Simulation summary

At the r2SCAN+rVV10 level, a Ni3Ga4(001) slab [C2/m, No. 12] (13.7 Å film) shows a DOS within ~0.2 eV of EF of 0.465 states/eV per atom.

At the PBEsol level, Re substituting for Mo in WMoS3Se [P3m1] (1 in 4) shows a computed highest occupied to lowest unoccupied eigenvalue gap of 0.000 eV.

At the PBEsol level, gamma′-Ni3Ga shows a lattice parameter a of 3.529 Å, a ρ_calc of 9.287 g/cm^3, a mean NN distance of 2.495 Å and a minimum nearest-neighbour distance of 2.495 Å. In the lab, it shows a = 3.576 Å.

According to PBEsol, a sphalerite ZnTe(110) slab (12.9 Å film) has a valence band maximum below the vacuum level of 5.1 eV. In the lab, it shows an ionisation energy of 5.75 eV ((110) face).

According to r2SCAN, Sb substituting for Si (site 4 of 7) in GeSi7 [P21/m] (1 in 28) has a substitution energy of 1.1 eV.

According to PBE, SiC [P63mc, No. 186] (under +4.5% of biaxial strain in the (0001) plane) has a lattice parameter a of 3.233 Å and a c lattice constant of 10.05 Å. Experiment gives unstrained SiC (4H, P63mc) a = 3.08 Å (may contain about 1 at% Al, X-ray diffraction).

According to WC, Re [P63/mmc, No. 194] has a DOS within ~0.2 eV of EF of 0.711 states/eV per atom and a Fermi-surface average of vF of 5.398 10⁵ m/s.

According to LDA, the (010) surface of Li2RuSb2 [Cmcm] (21.0 Å film) has an electron work function of 3.9 eV.